evGW0@r²SCAN gives BaAl₂HfO₆ in P4/mmm a theoretical smallest direct gap of 4.416 eV. PBEsol+DMFT gives Ta₅V₂ in I4/mmm a largest long-lived d-shell local moment in the paramagnetic state of 0.452 μ_B, a maximum instantaneous local moment of a d shell of 1.934 μ_B and a quasiparticle mass enhancement of 1.186. r²SCAN+D3(BJ) gives WNb₂S₄Se₂ in P3m1 (+4.5% biaxial strain parallel to (0001)) a unit cell dimension a of 3.470 Å, a unit cell dimension c of 18.87 Å, a crystal density of 5.534 g/cc, a mean distance to the closest neighbouring atom of 2.526 Å, a shortest W–X distance (X in the first shell) of 2.567 Å and a longest W–X distance (X = first-shell neighbor) of 2.568 Å. PBEsol gives tetragonal CaTiO3 in I4/mcm (-1.5% biaxial strain in the (001) plane) a volume per atom of 11 Å3/atom. As measured, unstrained CaTiO3 (I4/mcm) has a volume of 11.76 Å³/atom (298 K, diffraction). PBEsol predicts that Pd₂Si (palladium silicide) in P6₃/mmc (at 15 GPa) has a volume per atom of 13 Å3/atom. In the lab, Pd2Si (P-62m) at ambient pressure shows a volume of 13.94 Å³/atom (diffraction). SCAN+rVV10 gives Hf₃CrN₄ in R-3m (remark: doubtful: it includes the strain energy of another functional's geometry) a formation energy of -1.7 eV/atom. GW (G₀W₀@HSE06) gives ScGaN₂ in R-3m (lattice fixed to that of InGaN₂) a theoretical smallest direct gap of 3.814 eV. TM gives SnPt₂SSe₅ in P3m1 (+3% biaxial strain parallel to (0001)) a DOS within ~0.2 eV of E_F of 0.138 states/eV per atom. mBEEF predicts that CoPtNiSi3 in Pmm2 has a formation energy of -0.3 eV/atom. MS-B86bl gives η-AuSn₄ in Ccce (uniaxial strain ∥ [100]: +2.4%) a DOS within ~0.2 eV of E_F of 0.457 states/eV per atom. PBEsol predicts that Fe10Si in C2/m (spins ferromagnetic) has a net magnetization of 1.8 μB/atom. HSE12 gives CsCoBr₃ in Pm-3m (remark: not the ground state) a net magnetization of 0.6 μB/atom.